Hf2ZrWC4 (C2/m), -0.5% biaxial strain in the (100) plane by r²SCAN => lattice constant a 10.76 Å, lattice constant b 3.213 Å, lattice constant c 5.562 Å, density 11.92 g/cm³, mean distance to the nearest neighbour 2.246 Å, shortest distance from Zr to its first shell of neighbours 2.298 Å
GaAl7As4Sb4 (Cm, no. 8), +1.5% (100) biaxial strain by GGA-PBEsol => lattice constant a 28.23 Å, lattice constant b 4.242 Å, lattice constant c 7.331 Å, density 4.093 g/cm³, mean distance to the nearest neighbour 2.536 Å, shortest distance from As to its first shell of neighbours 2.480 Å
TiCrC2 (titanium chromium carbide) (R-3m, no. 166) by GGA-PBE (remark: doubtful) => lattice constant a 2.958 Å, lattice constant c 14.56 Å, density 5.592 g/cm³, mean distance to the nearest neighbour 2.078 Å, shortest distance from Cr to its first shell of neighbours 2.059 Å, longest distance from Cr to its first shell of neighbours 2.059 Å
diamond (C), -0.75% (111) biaxial strain by GGA-PBE => lattice constant a 3.557 Å, density 3.547 g/cm³, mean distance to the nearest neighbour 1.537 Å, shortest distance from C to its first shell of neighbours 1.537 Å, longest distance from C to its first shell of neighbours 1.548 Å, strain normal to the (111) plane 0.082 %; vs expt.: unstrained C (diamond, Fd-3m): a = 3.567 Å (natural diamond), density 3.53 g/cm³ (298 K)
Co3ZnSi5 (cobalt zinc silicide) (P3m1, no. 156) by GGA-PBE => lattice constant a 3.787 Å, lattice constant c 9.585 Å, density 5.336 g/cm³, mean distance to the nearest neighbour 2.314 Å, shortest distance from Zn to its first shell of neighbours 2.398 Å, longest distance from Zn to its first shell of neighbours 2.834 Å
Sr2LuMn3O7 (strontium lutetium manganese oxide) (Pmmm, no. 47) by PBE+U => lattice constant a 3.788 Å, lattice constant b 4.003 Å, lattice constant c 11.67 Å
PbTiO2Te (I4mm, no. 107) by GGA-PBEsol => lattice constant a 3.644 Å, lattice constant c 13.00 Å, density 7.978 g/cm³, mean distance to the nearest neighbour 2.308 Å, shortest distance from Ti to its first shell of neighbours 1.981 Å, longest distance from Ti to its first shell of neighbours 1.981 Å
BiSbTe3 (R3m, no. 160) by PBE+D3(BJ) => lattice constant a 4.331 Å, lattice constant c 29.97 Å, density 7.300 g/cm³, mean distance to the nearest neighbour 3.064 Å, shortest distance from Sb to its first shell of neighbours 3.012 Å, longest distance from Sb to its first shell of neighbours 3.161 Å
VW2CN2 (Cm), -1.5% biaxial strain in the (010) plane by GGA-PBEsol => lattice constant a 7.283 Å, lattice constant b 2.865 Å, lattice constant c 5.538 Å, density 13.49 g/cm³, mean distance to the nearest neighbour 2.095 Å, shortest distance from C to its first shell of neighbours 2.101 Å
SnGeBi4Te8 (C2/m, no. 12), -1.5% (001) biaxial strain by GGA-PBE => lattice constant a 26.89 Å, lattice constant b 4.343 Å, lattice constant c 7.792 Å, density 7.522 g/cm³, mean distance to the nearest neighbour 3.052 Å, shortest distance from Te to its first shell of neighbours 3.000 Å
TiPtS2Se2 (P2/m) by PBE+D3(BJ) => lattice constant a 5.538 Å, lattice constant b 3.551 Å, lattice constant c 5.881 Å, density 6.677 g/cm³, mean distance to the nearest neighbour 2.454 Å, β of the conventional cell 90.98 °
RbLaS2 (rubidium lanthanum sulfide) (R-3m, no. 166), -0.8% [0001] uniaxial strain by GGA-PBEsol => lattice constant a 4.274 Å, lattice constant c 22.45 Å, density 4.046 g/cm³, mean distance to the nearest neighbour 2.998 Å, shortest distance from Rb to its first shell of neighbours 3.339 Å, longest distance from Rb to its first shell of neighbours 3.339 Å; vs expt.: unstrained RbLaS2 (R-3m): a = 4.296 Å (X-ray diffraction)
Ni2GeSi (P2_1, no. 4), +1.2% (001) biaxial strain by GGA-PBEsol => lattice constant a 4.641 Å, lattice constant b 4.580 Å, lattice constant c 4.523 Å, density 7.537 g/cm³, mean distance to the nearest neighbour 2.372 Å, shortest distance from Si to its first shell of neighbours 2.342 Å
hexagonal BaCl2, -0.5% [11-20] uniaxial strain by GGA-PBEsol => lattice constant a 7.980 Å, lattice constant c 4.589 Å, density 4.114 g/cm³, mean distance to the nearest neighbour 3.103 Å, shortest distance from Ba to its first shell of neighbours 3.008 Å, longest distance from Ba to its first shell of neighbours 3.332 Å; vs expt.: unstrained BaCl2 (hexagonal, P-62m): a = 8.113, c = 4.675 Å; unstrained BaCl2 (α, Pnma): density 3.856 g/cm³
TiNbCo6 (P4/mmm), +0.75% biaxial strain in the (001) plane by r²SCAN => lattice constant a 3.601 Å, lattice constant c 7.077 Å, density 8.945 g/cm³, mean distance to the nearest neighbour 2.515 Å, shortest distance from Nb to its first shell of neighbours 2.542 Å, longest distance from Nb to its first shell of neighbours 2.546 Å
cubic perovskite KTaO3, -4.5% [111] uniaxial strain by GGA-PBE => lattice constant a 4.005 Å, density 6.947 g/cm³, mean distance to the nearest neighbour 2.157 Å, shortest distance from O to its first shell of neighbours 2.002 Å, longest distance from O to its first shell of neighbours 2.002 Å, mean transverse strain 1.304 %; vs expt.: unstrained KTaO3 (cubic perovskite, Pm-3m): a = 3.989 Å; unstrained KTaO3 (cubic, Pm-3m): density 7.015 g/cm³ (single crystal)
Ti2NbCo4Al5 intermetallic (Pm, no. 6), -0.75% (100) biaxial strain by GGA-PBEsol => lattice constant a 5.409 Å, lattice constant b 3.649 Å, lattice constant c 8.478 Å, density 5.829 g/cm³, mean distance to the nearest neighbour 2.525 Å, shortest distance from Nb to its first shell of neighbours 2.597 Å
Ga7AlN8 (gallium aluminum nitride) (Cm, no. 8), -1.5% [010] uniaxial strain by GGA-PBE => lattice constant a 10.46 Å, lattice constant b 6.317 Å, lattice constant c 5.580 Å, density 5.647 g/cm³, mean distance to the nearest neighbour 1.940 Å, shortest distance from N to its first shell of neighbours 1.903 Å
Si8C7Ge (Pm), +1.5% uniaxial strain along [010] by GGA-PBEsol => lattice constant a 5.512 Å, lattice constant b 3.181 Å, lattice constant c 10.48 Å, density 3.446 g/cm³, mean distance to the nearest neighbour 1.916 Å, shortest distance from Ge to its first shell of neighbours 2.191 Å
SbI3, nanosheet by r²SCAN => lattice constant a 7.555 Å, mean distance to the nearest neighbour 3.040 Å, height between the outermost atoms 3.551 Å, shortest distance from Sb to its first shell of neighbours 3.040 Å, longest distance from Sb to its first shell of neighbours 3.040 Å
Ta2As3P (Cm, no. 8), +1% [001] uniaxial strain by GGA-PBEsol => lattice constant a 9.208 Å, lattice constant b 3.325 Å, lattice constant c 7.774 Å, density 9.902 g/cm³, mean distance to the nearest neighbour 2.567 Å, shortest distance from As to its first shell of neighbours 2.412 Å
In2GaAlS5O (Cm, no. 8) by GGA-PBEsol => lattice constant a 15.30 Å, lattice constant b 3.564 Å, lattice constant c 7.172 Å, density 4.414 g/cm³, mean distance to the nearest neighbour 2.267 Å, β of the conventional cell 104.8 °
Pb5STe4 (I4/mmm, no. 139), P = 2 GPa by GGA-PBEsol => lattice constant a 4.436 Å, lattice constant c 31.25 Å, density 8.525 g/cm³, mean distance to the nearest neighbour 3.065 Å, shortest distance from S to its first shell of neighbours 2.895 Å, longest distance from S to its first shell of neighbours 3.137 Å
wurtzite BP by GGA-PBEsol => lattice constant a 3.180 Å, lattice constant c 5.275 Å, density 3.004 g/cm³, mean distance to the nearest neighbour 1.952 Å, shortest distance from B to another atom 1.952 Å; vs expt.: BP (sphalerite, F-43m): density 2.97 g/cm³ (theoretical (X-ray) density)
α-MgH2 by r²SCAN => lattice constant a 4.472 Å, lattice constant c 2.989 Å, density 1.462 g/cm³, mean distance to the nearest neighbour 1.927 Å, shortest distance from Mg to another atom 1.927 Å; vs expt.: a = 4.503, c = 3.012 Å (α, rutile type), density 1.45 g/cm³ (tetragonal, 298 K)
Ba3TiO5 (barium titanium oxide) (I4/mcm, no. 140) by GGA-PBEsol => lattice constant a 7.258 Å, lattice constant c 11.84 Å, density 5.747 g/cm³, mean distance to the nearest neighbour 2.218 Å
CdZnO2 (cadmium zinc oxide) (R3m, no. 160), +1% (0001) biaxial strain by GGA-PBE => lattice constant a 3.462 Å, lattice constant c 17.08 Å, density 5.894 g/cm³, mean distance to the nearest neighbour 2.055 Å, shortest distance from Cd to its first shell of neighbours 2.196 Å, longest distance from Cd to its first shell of neighbours 2.233 Å
L12 PdCu3 (Pm-3m, no. 221), -1% (111) biaxial strain by r²SCAN => lattice constant a 3.659 Å, density 10.07 g/cm³, mean distance to the nearest neighbour 2.571 Å, shortest distance from Cu to its first shell of neighbours 2.571 Å, longest distance from Cu to its first shell of neighbours 2.603 Å, strain normal to the (111) plane 0.814 %; vs expt.: unstrained PdCu3 (α', ordered Cu3Au type, Pm-3m): a = 3.662 Å
TaNO (C2/m), -0.8% uniaxial strain along [001] by GGA-PBEsol => lattice constant a 13.06 Å, lattice constant b 3.871 Å, lattice constant c 6.645 Å, density 8.722 g/cm³, mean distance to the nearest neighbour 1.945 Å, shortest distance from N to its first shell of neighbours 1.921 Å; vs expt.: TaNO (C2/m): a = 12.931, b = 3.874, c = 6.698 Å (powder X-ray diffraction, on the paper's own axes)
InGa2AlO6 (Cm), +1.5% biaxial strain in the (010) plane by GGA-PBEsol => lattice constant a 12.44 Å, lattice constant b 3.067 Å, lattice constant c 6.126 Å, density 5.523 g/cm³, mean distance to the nearest neighbour 1.891 Å, shortest distance from O to its first shell of neighbours 1.821 Å
Cu2HfVO4 (copper hafnium vanadium oxide) (P4/mmm, no. 123), P = 8 GPa by GGA-PBEsol => lattice constant a 4.273 Å, lattice constant c 4.239 Å, density 9.023 g/cm³, mean distance to the nearest neighbour 2.119 Å, shortest distance from V to its first shell of neighbours 2.119 Å, longest distance from V to its first shell of neighbours 2.136 Å
Ga2AlBN4 (Pm, no. 6) by GGA-PBEsol => lattice constant a 4.881 Å, lattice constant b 3.014 Å, lattice constant c 5.258 Å, density 5.007 g/cm³, mean distance to the nearest neighbour 1.742 Å, β of the conventional cell 90.53 °